With SCAN0, we obtain for C16H12N8Se2 (P-1) (at 1.5 GPa) a computed lowest direct band-gap energy E$_{dir}$ of 3.664 eV.
With LDA+U, we obtain for C$_{8}$H$_{4}$Cr$_{2}$Te$_{8}$P$_{2}$ (Cmce, orthorhombic) a computed lowest direct band-gap energy E$_{dir}$ of 0.462 eV.
With B3PW91, we obtain for C$_{22}$H$_{12}$S$_{2}$ (P2$_{1}$, monoclinic) a computed lowest direct band-gap energy E$_{dir}$ of 2.661 eV.
With HSE, we obtain for MgZn$_{4}$O$_{5}$ (Immm, orthorhombic) (under biaxial strain of +2% in the (001) plane) a computed lowest direct band-gap energy E$_{dir}$ of 2.912 eV. In experiments on Zn0.8Mg0.2O (alloy, Fm-3m), the smallest direct gap is 4.73 eV (film, abstract says band gap).
With DFT-LDA, we obtain for C$_{2}$H$_{3}$N (P2$_{1}$/c, monoclinic) a computed lowest direct band-gap energy E$_{dir}$ of 6.112 eV.
With r²SCAN+D4, we obtain for C$_{28}$H$_{12}$F$_{4}$N$_{4}$O$_{2}$S$_{2}$ (P$\bar{1}$, triclinic) a computed lowest direct band-gap energy E$_{dir}$ of 0.378 eV.
With DD-r²SCANH, we obtain for Mg$_{4}$PbSiO$_{8}$ (P3m1, trigonal) a computed lowest direct band-gap energy E$_{dir}$ of 5.065 eV and a 50th-percentile optical transition energy of 13.11 eV.
With r²SCAN, we obtain for Cs$_{2}$UO$_{4}$ (Cmmm, orthorhombic) a computed lowest direct band-gap energy E$_{dir}$ of 2.292 eV.
Calculations on GaB$_{4}$AsSb$_{4}$ (Cm, monoclinic) with SCAN (remark: doubtful: the gap is so narrow that the bands may be crossed or inverted) yield a computed lowest direct band-gap energy E$_{dir}$ of 0.294 eV.
Calculations on BaSr$_{2}$CdTe$_{4}$ (P2/m, monoclinic) with HSE yield a computed lowest direct band-gap energy E$_{dir}$ of 1.458 eV and a hole effective mass (harmonic mean over directions) of 0.335 m0.
With DD-PBE0, we obtain for CaLiSeF (P4/nmm, tetragonal) a computed lowest direct band-gap energy E$_{dir}$ of 4.612 eV.
Calculations on CsHgInCl$_{6}$ (P312, trigonal) with HSE yield a computed lowest direct band-gap energy E$_{dir}$ of 4.197 eV, a G$_{H}$ of 4.54 GPa, a Young's modulus (Voigt–Reuss–Hill average) of 12.60 GPa, a second-order elastic constant C$_{11}$ of 30.13 GPa, a second-order elastic constant C$_{12}$ of 19.40 GPa and a second-order elastic constant C$_{13}$ of 13.90 GPa.
With DD-RSH-CAM, we obtain for Rb3K2LiSb2 (R-3m) a computed lowest direct band-gap energy E$_{dir}$ of 1.658 eV.
Calculations on Ba$_{4}$Ca$_{2}$SnGeTe$_{8}$ (C2/m, monoclinic) (+3% shear deformation between [001] and [010]) with r²SCAN yield a computed lowest direct band-gap energy E$_{dir}$ of 1.844 eV.
Calculations on ScAgV$_{2}$O$_{7}$ (C2, monoclinic) (-2.4% axial strain in the [100] direction) with HSE yield a computed lowest direct band-gap energy E$_{dir}$ of 3.599 eV, a ΔE vs. the undeformed cell of 2.623 meV per atom and a σ (uniaxial, tension positive) of -2.369 GPa.
Calculations on InVO4 (I41/a) (+4.5% shear strain between [100] and [001]) with B1WC yield a computed lowest direct band-gap energy E$_{dir}$ of 3.206 eV.
Calculations on Cd$_{2}$Zn$_{3}$S$_{3}$Te$_{2}$ (R3m, rhombohedral) with r²SCAN+rVV10 yield a computed lowest direct band-gap energy E$_{dir}$ of 0.795 eV.
With HSE06+D3(BJ), we obtain for Pb4H6Cl10Si4 (P-1) (-1.2% uniaxial strain along [100]) a computed lowest direct band-gap energy E$_{dir}$ of 3.064 eV.
Calculations on C$_{6}$H$_{10}$INPbS$_{2}$ (P$\bar{1}$, triclinic) with rVV10 yield a computed lowest direct band-gap energy E$_{dir}$ of 2.786 eV.
With HSE06+D3(BJ), we obtain for Sr$_{3}$Bi$_{2}$S$_{4}$Te$_{2}$ (R$\bar{3}$m, rhombohedral) a computed lowest direct band-gap energy E$_{dir}$ of 1.350 eV, a hole effective mass (harmonic mean over directions) of 0.626 m0, a G$_{H}$ of 30.63 GPa, a Young's modulus (Voigt–Reuss–Hill average) of 75.92 GPa, a second-order elastic constant C$_{11}$ of 96.25 GPa and a second-order elastic constant C$_{12}$ of 25.34 GPa.
Calculations on AuGaS$_{2}$ (I$\bar{4}$2d, tetragonal) with r²SCAN yield a computed lowest direct band-gap energy E$_{dir}$ of 0.341 eV.
Calculations on HfSeS (P$\bar{3}$m1, trigonal) with HSE06+D3(BJ) yield a computed lowest direct band-gap energy E$_{dir}$ of 1.823 eV.
Calculations on SnGe$_{3}$Se$_{3}$Te (Amm2, orthorhombic) (under biaxial strain of +1% in the (100) plane) with r²SCAN0 yield a computed lowest direct band-gap energy E$_{dir}$ of 1.250 eV and a 50th-percentile optical transition energy of 2.618 eV.
With HSE, we obtain for PbTi$_{2}$SnO$_{6}$ (Fm$\bar{3}$m, cubic) (at 8 GPa) a computed lowest direct band-gap energy E$_{dir}$ of 2.249 eV.